{"compound": "orthorhombic Al2GeS", "space_group": "Pna2_1", "method": "DFT-r2SCAN", "D_calc [g/cc]": 3.01, "signed distance to the hull of all other phases (positive above) [meV/atom]": 45, "crystal binding energy relative to isolated atoms [eV atom⁻¹]": 4.01}
{"compound": "CrMoF6", "space_group": "R-3", "method": "r2SCAN+U", "V/N [Å³ per atom]": 13}
{"compound": "rock salt BaPo", "method": "AMSET without the carriers' screening of phonons (r2SCAN's bands fitted to HSE06's, with spin-orbit coupling)", "fraction of electron scattering due to polar phonons in the pure crystal at 900 K [%]": 96, "ratio of the maximum n-type power factor along the best axis to the worst-axis power factor at the same carrier concentration (AMSET, 900 K)": 1.0, "AMSET power factor at 900 K and optimal electron doping along the most favourable axis [μW/(cm K²)]": 12.4, "electron conductivity σn at 900 K (10¹⁹ electrons/cm³, AMSET) [S/cm]": 17, "electron drift mobility μ computed using AMSET at a carrier density of 10¹⁹ cm⁻³ and 900 K [cm²/Vs]": 11}
{"compound": "tetragonal Sr4CaO5", "space_group": "I4/m", "method": "DFT-r2SCAN", "V/N [Å³ per atom]": 16}
{"compound": "InV2Cl6", "space_group": "P-31m", "system": "(0001) surface", "method": "DFT-r2SCAN", "electron work function [eV]": 4.9}
{"compound": "tetragonal LaAsO4", "space_group": "I4_1/amd", "method": "DFT-r2SCAN", "K0 [GPa]": 117}
{"compound": "hexagonal Nd3N2Cl", "space_group": "P6_3/mmc", "method": "r2SCAN, with a whole hole", "absorption cross-section at the first N K-edge peak with a full core hole [Mb]": 1.718, "N K-edge first-peak energy with a full core hole [eV]": 399.18, "position of the first maximum in the first derivative of the full-core-hole N K-edge XAS spectrum [eV]": 396.5, "N K-edge XANES main peak position with a full core hole [eV]": 399.2}
{"compound": "orthorhombic Mg3Al4O9", "space_group": "Cmm2", "method": "DFT-HSE06", "ΔHf [eV atom⁻¹]": -2.9}
{"compound": "Er3CuAl3Ge2", "space_group": "P-62m", "method": "DFT-r2SCAN", "ΔHf [eV atom⁻¹]": -0.7}
{"compound": "hexagonal HfMn6Ga2Sn4", "space_group": "P6/mmm", "method": "DFT-r2SCAN", "ΔHf [eV atom⁻¹]": -0.2}
{"compound": "orthorhombic Lu3TaO7 (021)", "space_group": "C222_1", "method": "DFT-r2SCAN", "surface energy γ [J/m²]": 1.3}
{"compound": "rhombohedral Mn2Pd4InSb", "space_group": "R-3m", "method": "DFT-r2SCAN", "maximum local magnetic moment [μB]": 4.22, "magnetic polarization J [T]": 0.79, "magnitude of the spin polarisation P at the Fermi energy [%]": 18, "energy of the lowest non-ferromagnetic order relative to the ferromagnetic state [meV per magnetic atom]": 25}
{"compound": "hexagonal Hf4GaC3", "space_group": "P6_3/mmc", "method": "r2SCAN, quasi-harmonic to first order", "mean linear thermal expansion coefficient at 300 K from r2SCAN [10⁻⁶/K]": 6.2, "average linear thermal expansion coefficient from 300 to 1000 K calculated with r2SCAN [10⁻⁶/K]": 7.09, "average Grüneisen parameter at 300 K (r2SCAN)": 1.44, "αV BT (300 K, r²SCAN) [MPa/K]": 3.34}
{"compound": "monoclinic BiO2", "space_group": "C2/c", "method": "r2SCANh", "calculated E_gap [eV]": 2.4, "experimental value": "optical gap = 2.0 eV (monoclinic, powder, UV-Vis diffuse reflectance)"}
{"compound": "orthorhombic TlCaZrF7", "space_group": "Cmcm", "method": "DFT-r2SCAN", "ΔHf [eV atom⁻¹]": -3.7}
{"compound": "tetragonal LaIr2Ge2", "space_group": "P4/nmm", "method": "isotropic Eliashberg theory in r2SCAN", "isotropic Eliashberg Tc (r2SCAN) [K]": 1.8, "experimental value": "superconducting temperature = 1.5 K"}
{"compound": "K2NaCl3", "space_group": "P-3m1", "method": "HSE06, without spin-orbit coupling", "calculated photodiode band gap [eV]": 6.33}
{"compound": "rhombohedral MgInGaO4", "space_group": "R3m", "method": "Boltzmann equation in r2SCAN", "relative coherence contribution to the lattice thermal conductivity at 300 K (BTE, r2SCAN) [%]": 1.40, "anisotropy factor κ_lat(max)/κ_lat(min) at T = 300 K from the BTE with the r2SCAN meta-GGA": 1.44, "300 K lattice thermal conductivity (LTC) in the lowest-κ direction from r2SCAN Boltzmann transport calculations [W/m·K]": 15.95, "average frequency-normalised phonon linewidth at 300 K (Boltzmann transport, r2SCAN) [%]": 1.36, "direction-averaged lattice contribution to the thermal conductivity at 300 K from Boltzmann transport theory at the r2SCAN level [W/m·K]": 20.61, "average lattice thermal conductivity at 300 K for a grain size of 20 nm (r2SCAN) [W/m·K]": 6.08}
{"compound": "tetragonal Fe2Co2Al7", "space_group": "I4/mmm", "method": "Meep, on r2SCAN", "extinction ratio of the wire grid at 193 nm [dB]": 20.6, "transmittance of the wire-grid polariser at a wavelength of 193 nm [%]": 38}
{"compound": "cubic Laves phase YCo2", "space_group": "Fd-3m", "system": "(100) surface", "method": "DFT-r2SCAN", "electron work function [eV]": 3.1}
{"compound": "monoclinic NaGeSbO5", "space_group": "C2/c", "method": "Boltzmann equation in r2SCAN+rVV10", "relative coherence contribution to the lattice thermal conductivity at 300 K (BTE, r2SCAN) [%]": 13.12, "anisotropy factor κ_lat(max)/κ_lat(min) at T = 300 K from the BTE with the r2SCAN meta-GGA": 1.60, "300 K lattice thermal conductivity (LTC) in the lowest-κ direction from r2SCAN Boltzmann transport calculations [W/m·K]": 2.85, "average frequency-normalised phonon linewidth at 300 K (Boltzmann transport, r2SCAN) [%]": 3.70, "average κ_lat (r2SCAN+vdW, 300 K) [W/m·K]": 3.56}
{"compound": "Th5AsS4", "space_group": "Immm", "method": "the bands' velocities (r2SCAN, with PBEsol's spin-orbit correction)", "r2SCAN plasma energy including any spin-orbit correction [eV]": 4.97}
{"compound": "monoclinic Ba7Ir6O19", "space_group": "C2/m", "method": "DFT-r2SCAN", "ΔHf [eV atom⁻¹]": -1.9}
{"compound": "orthorhombic KAs", "space_group": "P2_12_12_1", "method": "AMSET without the carriers' screening of phonons (r2SCAN's bands fitted to HSE06's, with spin-orbit coupling)", "polar optical phonon (POP) fraction of intrinsic hole scattering at 600 K [%]": 97, "p-type power factor anisotropy at 600 K (AMSET, best-axis peak over worst-axis value at the same doping)": 33.8, "maximum p-type power factor along the best axis at 600 K from AMSET [μW/(cm K²)]": 7.7, "AMSET electrical conductivity at 600 K for a hole concentration of 10¹⁹ cm⁻³ [S/cm]": 4, "μp from AMSET at 600 K and 10¹⁹ holes/cm³ [cm²/Vs]": 3}